In2La3Si (#164) by PBEsol -> volume 27.5 Å³/atom
ZnK3F6 (#2), +3% biaxial strain in the (001) plane by PBEsol -> volume 16.4 Å³/atom
Li5NaH4At2 (#21) by optB86b-vdW -> volume 16.0 Å³/atom
ScYSe2 (#123) by r2SCAN+rVV10 -> volume 22.1 Å³/atom
ZrNH (F-43m) by rev-vdW-DF2 -> volume 10.4 Å³/atom
AlCd3ScO6 (#160) by HSE06 -> volume 13.3 Å³/atom
Zr2N2Te (#194) by r2SCAN+rVV10 -> volume 16.6 Å³/atom
CuAu (#221) by EAM (force field) -> volume 14.2 Å³/atom; vs experiment: CuAu (P4/mmm): volume 14.39 Å³/atom (diffraction)
InK2CsCl6 (#146), +1% biaxial strain in the (0001) plane by r²SCAN -> volume 34.8 Å³/atom
antiperovskite AlGd3C by HSEsol -> volume 23.7 Å³/atom
AlW2 (#139) by HSE06 -> volume 15.5 Å³/atom
Ni2LaP2 (#139) by PET-OMat-S (machine-learned potential) -> volume 15.6 Å³/atom; vs experiment: volume 15.47 Å³/atom (diffraction)
NiTa3 (#223) by PBEsol -> volume 16.0 Å³/atom
AlGaIn2P3Sb (#8), +1% biaxial strain in the (001) plane by HSE06 -> volume 25.2 Å³/atom
NbMoW2 (P4/mmm) by PET-MAD-S 1.6 (machine-learned potential) -> volume 16.4 Å³/atom
CaTl2GeS4 (#121) by PBEsol -> volume 24.4 Å³/atom
hexagonal LiO (P63/mmc) by WC -> volume 8.1 Å³/atom; vs experiment: volume 8.47 Å³/atom (diffraction)
CdSnSe2 (P4/mmm) by SevenNet-l3i5 (machine-learned potential) -> volume 25.5 Å³/atom
LaScGa2 (P4/mmm) by r²SCAN -> volume 22.4 Å³/atom
Al2GaAs2Sb (#44), +1.2% biaxial strain in the (010) plane by BEEF-vdW -> volume 26.4 Å³/atom
RbCsTe (#216) by WC -> volume 53.7 Å³/atom
tau-AlMn by LDA -> volume 12.3 Å³/atom
HgZn4Se2Te3 (R3m), -1.2% uniaxial strain along [11-20] by Stillinger-Weber (force field) -> volume 26.8 Å³/atom
ordered CdS0.75Te0.25 (#156) by Stillinger-Weber (force field) -> volume 26.9 Å³/atom